First-principles data

According to DFT (r2SCAN), ErLiS2 [R-3m] has an upper limit of the phonon spectrum of 366 cm⁻¹, a highest zone-centre LO frequency of 365 cm⁻¹, a phonon band center of 193 cm⁻¹, a Debye temperature from the mean phonon frequency of 370 K, a maximum phonon gap of 0 cm⁻¹ and a zero-point vibrational energy of 35.9 meV/atom.
At the HSE06+SOC level, electrons in Hf2Ni2GaBi [I-42d] shows a maximum S²σ/τ at room temperature of 11 ×10¹⁰ W/(m K² s), a maximum S²σ/τ at 600 K of 31 ×10¹⁰ W/(m K² s) and a maximum S²σ/τ at 900 K of 54 ×10¹⁰ W/(m K² s).
According to DFT (r2SCAN), TiAl3-type Pd3In [I4/mmm] has a temperature coefficient of resistivity at room temperature of 0.35 % per K, a ρ(77 K) of 0.80 μΩ·cm, a 8 nm wire resistivity at room temperature along the best of three axes of 17 μΩ·cm, a current-weighted average electron MFP ⟨ℓ⟩ at room temperature of 26 nm, a τ_Drude (300 K) of 32 fs and an electronic thermal conductivity κe at room temperature estimated using the Wiedemann-Franz law of 170 W m-1 K-1.
At the DFT (r2SCAN) level, orthorhombic CMo2 shows a λe-ph of 0.69, a relative contribution of the three lowest phonon branches to λ of 14 %, a critical temperature for superconductivity of 6.3 K, a superconducting critical temperature Tc (anisotropic calculation) of 6.5 K, a McMillan Tc of 6.9 K and a Tc^AD of 7.2 K. In the lab, CMo2 (Pbcn) shows an electron–phonon coupling constant of 0.51 (polycrystal, by McMillan's formula, inverted McMillan formula) and a superconducting temperature of 2.68 K (by resistivity, on a polycrystal).
According to r2SCAN and r2SCAN+rVV10, AgBaLaTe3 [Cmcm] has a static dielectric constant κ of 14.9.
According to DFT (r2SCAN), O6SbTiY [P312] (at a temperature of 600 K) has a κL along a in a single 100 nm grain of 3.5 W m-1 K-1, a grain-interior phonon thermal conductivity parallel to b at 100 nm grain size of 3.5 W m-1 K-1 and a c-axis κph within one 100 nm crystallite of 2.9 W m-1 K-1.
At the r2SCAN+rVV10 level, K2MoO2S2 [C2/c] shows a vibrational Helmholtz free energy at 50 K of 46 meV/atom, a vibrational Helmholtz free energy at 100 K of 42 meV/atom, a vibrational Helmholtz free energy at 200 K of 24 meV/atom, a vibrational Helmholtz free energy at 298 K of -3 meV/atom, a vibrational Helmholtz free energy at 600 K of -127 meV/atom and a vibrational Helmholtz free energy at 1000 K of -349 meV/atom.
According to r2SCAN+SOC, conduction electrons in Ge2O7Sc2 [Fd-3m] has a thermopower S with 1e+18 carriers/cm³ at 900 K of -859 uV/K, a thermopower S with 1e+19 carriers/cm³ at 900 K of -660 uV/K, a thermopower S with 1e+20 carriers/cm³ at 900 K of -462 uV/K and a thermopower S with 1e+21 carriers/cm³ at 900 K of -266 uV/K.
At the DFT (r2SCAN) level, F15ScZr3 [R-3c] (at a temperature of 300 K) shows a phonon thermal conductivity along the a axis of 2.8 W m-1 K-1, a lattice thermal conductivity along [010] of 2.8 W m-1 K-1 and a lattice thermal conductivity κl in the c direction of 4.1 W m-1 K-1.
According to PBEsol+SOC, Rh2Sb [Pnma] has a temperature coefficient of resistivity at room temperature of 0.35 % per K, a ρ(77 K) of 12 μΩ·cm, a 8 nm wire resistivity at room temperature along the best of three axes of 60 μΩ·cm, a current-weighted average electron MFP ⟨ℓ⟩ at room temperature of 3.4 nm, a τ_Drude (300 K) of 12 fs and an electronic thermal conductivity κe at room temperature estimated using the Wiedemann-Franz law of 11 W m-1 K-1.
According to HSE06+SOC, conduction electrons in Cu2O5S2Sc2Sr3 [I4/mmm] has a maximum S²σ/τ at 900 K for abs(S) ≥ 100 μV/K of 10 ×10¹⁰ W/(m K² s).
According to DFT (r2SCAN), PSTh [P4/nmm] has a density of states at the Fermi energy including spin-orbit interaction of 0.32 per eV per atom.